Computed values

## In3AlSb4 [R3m]
HSE06 results
remark: without LO-TO splitting
highest-frequency Γ mode without LO–TO splitting: 315 cm-1

## ordered Ga0.5Al0.5As0.75Sb0.25 [Cmm2, orthorhombic]
HSE06 results
remark: without LO-TO splitting
highest-frequency Γ mode without LO–TO splitting: 367 cm-1

## TaAlAg4 intermetallic [F-43m, cubic]
r2SCAN results
remark: without LO-TO splitting
highest-frequency Γ mode without LO–TO splitting: 311 cm-1

## Pb2CdSnSe4 [R-3m]
PBEsol results
remark: without LO-TO splitting
highest-frequency Γ mode without LO–TO splitting: 157 cm-1

## InAl2PAs2 [Immm, orthorhombic], on the lattice of GaAl2PAs2
r2SCAN results
remark: without LO-TO splitting
highest-frequency Γ mode without LO–TO splitting: 323 cm-1

## ordered Cd0.25Hg0.25Zn0.5S [Cm, monoclinic], +0.75% uniaxial strain along [010]
PBEsol results
remark: without LO-TO splitting
highest-frequency Γ mode without LO–TO splitting: 316 cm-1

## SiO2 [Pna21]
r2SCAN results
remark: without LO-TO splitting
highest-frequency Γ mode without LO–TO splitting: 1207 cm-1
measured: SiO2 (rutile (stishovite), P42/mnm): highest zone-centre phonon = 967 cm⁻¹ (Raman scattering)

## potassium tin zinc telluride K2SnZn2Te4 [C2/m, monoclinic]
PET-MAD-S 1.6 (machine-learned potential) results
remark: without LO-TO splitting
highest-frequency Γ mode without LO–TO splitting: 195 cm-1

## Sn4O5 [I4/m]
r2SCAN results
remark: without LO-TO splitting
highest-frequency Γ mode without LO–TO splitting: 424 cm-1

## titanium nitride [P-62m, hexagonal]
SevenNet-0 (machine-learned potential) results
remark: without LO-TO splitting
highest-frequency Γ mode without LO–TO splitting: 577 cm-1

## Re3Ga [Fm-3m], on the lattice of Mn3Ga
HISS results
remark: without LO-TO splitting
highest-frequency Γ mode without LO–TO splitting: 143 cm-1

## ordered Hf1.5Ti0.5Sn [Fmm2, orthorhombic]
r2SCAN results
remark: without LO-TO splitting
highest-frequency Γ mode without LO–TO splitting: 270 cm-1

## francium silver chloride Fr2AgCl5 [P4/mmm, tetragonal]
HSE06 results
remark: doubtful: it relaxed to a cell whose proportions differ from the given one's by over 8%; without LO-TO splitting
highest-frequency Γ mode without LO–TO splitting: 330 cm-1

## KTlPb2Cl6 [R3]
PBEsol results
remark: without LO-TO splitting
highest-frequency Γ mode without LO–TO splitting: 234 cm-1

## hafnium(IV) nitride [C2/m, monoclinic]
PBEsol results
remark: without LO-TO splitting
highest-frequency Γ mode without LO–TO splitting: 764 cm-1

## ZnGa2SiAs4 [I-42m], +2% biaxial strain in the (100) plane
r2SCAN results
remark: without LO-TO splitting
highest-frequency Γ mode without LO–TO splitting: 374 cm-1